At the HSE06 level, Zn3P2O8 (P-1) shows a volume of 11.4 Å³/atom. In the lab, Zn3P2O8 (C2/c) shows a volume of 12.80 Å³/atom (diffraction). At the BEEF-vdW level, L21 Co2FeSi shows a volume of 11.2 Å³/atom. According to r2SCAN, AlCrRh4Ga2 (P4/mmm) (at 6 GPa) has a volume of 13.1 Å³/atom. At the PBEsol level, Ag3ZrSe4 (silver zirconium selenide) (Pc) shows a volume of 25.4 Å³/atom. At the r2SCAN level, the Fe-Pb compound Fe3Pb (P63/mmc) shows a volume of 15.3 Å³/atom. According to PET-MAD-S 1.6 (machine-learned potential), BaSb3 (barium antimonide) (P21/c) has a volume of 36.9 Å³/atom. At the r2SCAN level, Gd3SbO3 (C2/m) (pressure: 5 GPa) (remark: not the ground state) shows a volume of 18.4 Å³/atom. Experiment gives Gd3SbO3 (C2/m) at ambient pressure a volume of 19.30 Å³/atom (293 K, diffraction). According to MACE-MPA-0 (machine-learned potential), the Ti-Zn-Al compound TiZnAl (P63/mmc) (uniaxially strained by +2% along [1-100]) has a volume of 15.5 Å³/atom. At the HSE06 level, Fe7Sn7F34 (iron tin fluoride) (C2/m) (remark: not the ground state) shows a volume of 14.6 Å³/atom. According to r2SCAN, the Ti-Co-Ga compound Ti3Co2Ga3 (P-62m) has a volume of 14.2 Å³/atom. According to PBEsol, Tl2AsBi (I-42d) has a volume of 34.6 Å³/atom. At the PET-OMat-S (machine-learned potential) level, ordered LaCo2Mg0.5Zn0.5 (Amm2) shows a volume of 19.9 Å³/atom. At the r2SCAN level, Hf2Pt3Cu3 (Pmmm) (at 3 GPa) shows a volume of 15.0 Å³/atom. According to HSE06, Al2STe2 (Imm2) has a volume of 29.7 Å³/atom. According to r2SCAN+rVV10, ordered Ba0.5Ca0.5HfO3 (Fm-3m) has a volume of 14.0 Å³/atom. At the HSE06 level, Sr2MgAl3 (Cm) shows a volume of 26.9 Å³/atom. As measured, Sr2MgAl3 (P63/mmc) has a volume of 29.69 Å³/atom (293 K, diffraction). At the PBEsol level, the Nd-Ru-Al compound Nd2Ru2Al (Immm) (pressure: 5 GPa) shows a volume of 18.8 Å³/atom. At the GFN1-xTB (tight binding) level, the Ir-Ni compound Ir8Ni (I4/mmm) (pressure: 15 GPa) shows a volume of 14.1 Å³/atom. At the PBEsol level, Ge2Si2C (Imm2) (pressure: 4 GPa) shows a volume of 16.3 Å³/atom. According to optPBE-vdW, Ag2Te3 (silver telluride) (R-3m) has a volume of 26.9 Å³/atom. According to LDA, ordered Sr3Si0.5Ge0.5O (P4/mmm) has a volume of 24.2 Å³/atom. At the CHGNet 0.3.0 (machine-learned potential) level, ordered Cd0.25Zn0.75O (P-4m2) (biaxial ε∥ = -2.25%, (001) plane) shows a volume of 13.3 Å³/atom. According to HSE06+D3, C2Br6Zn (P21/c) (pressure: 2 GPa) has a volume of 26.3 Å³/atom. At the r2SCAN+rVV10 level, SnZnGe2O6 (R3) shows a volume of 13.6 Å³/atom. According to PET-MAD-S 1.6 (machine-learned potential), CdP2 (cadmium phosphide) (Pna21) (biaxial ε∥ = +2%, (100) plane) has a volume of 23.9 Å³/atom. As measured, unstrained CdP2 (Pna21) has a volume of 23.07 Å³/atom (diffraction). According to PBEsol, BaYMn4P4 (barium yttrium manganese phosphide) (P4/mmm) (pressure: 1.5 GPa) has a volume of 15.7 Å³/atom. At the HSE06 level, ZrCrP (Pnma) shows a volume of 15.6 Å³/atom. According to r2SCAN, ordered Cd0.5Zn0.5S (Amm2) has a volume of 19.9 Å³/atom. According to PET-OMat-S (machine-learned potential), ordered Sr2.5Ca0.5Al2 (P4/mmm) has a volume of 34.3 Å³/atom. According to MACE-MPA-0 (machine-learned potential), cubic perovskite CsPbF3 has a volume of 23.7 Å³/atom. When it is measured, the volume is 21.77 Å³/atom (diffraction). At the PBEsol level, the Nb-V-Mo compound Nb4V2Mo3 (P-3m1) (biaxial ε∥ = +2%, (0001) plane) shows a volume of 16.0 Å³/atom. At the SevenNet-l3i5 (machine-learned potential) level, Ba2ZnWO6 (Fm-3m) shows a volume of 14.1 Å³/atom. In experiments on Ba2ZnWO6 (Fm-3m), the volume is 13.37 Å³/atom (diffraction).